KS2Y (R-3m, No. 166), under uniaxial strain of +1% in the [11-20] direction by DFT (PBEsol) => volume 25.2 Å^3/atom; vs measured: unstrained KS2Y (R-3m): volume 25.54 Å³/atom (293 K, diffraction)
La3Sc2P5 (C2/m), at 6 GPa by DFT (PBEsol) => volume 21.7 Å^3/atom
CoO2Zn (P-4m2, No. 115) by DFT (PBEsol) => volume 11.4 Å^3/atom
Mo2NbS8W (P3m1, No. 156) by PBE+D3(BJ) => volume 17.6 Å^3/atom
CNdRh3 (Pm-3m, No. 221) by PET-OMat-S (machine-learned potential) => volume 15.1 Å^3/atom
AlGaO3 (Pm-3m, No. 221) by DFT (PBEsol) => volume 9.6 Å^3/atom
β-SeSn (Cmcm, No. 63), under uniaxial strain of -1% in the [100] direction by rev-vdW-DF2 => volume 26.7 Å^3/atom; vs measured: unstrained SeSn (Fm-3m): volume 27.27 Å³/atom (diffraction)
TaWMo3N5 (P3m1) by DFT (PBEsol) => volume 10.1 Å^3/atom
PdNi3GeSi3 (Pm) by DFT (PBEsol) => volume 12.9 Å^3/atom
LaNaO6Zr2 (Pmma, No. 51), Pmma-ordered, unlike-pair fraction 33% by r2SCAN meta-GGA => volume 13.5 Å^3/atom
Mo4Ru (I4/mmm, No. 139), under an applied pressure of 4.5 GPa by SevenNet-0 (machine-learned potential) (remark: doubtful: it relaxed to a cell whose proportions differ from the given one's by over 8%) => volume 15.4 Å^3/atom
AlIO (Pmmn, No. 59) by PET-OMAD-S+D3(BJ) (machine-learned potential) => volume 18.1 Å^3/atom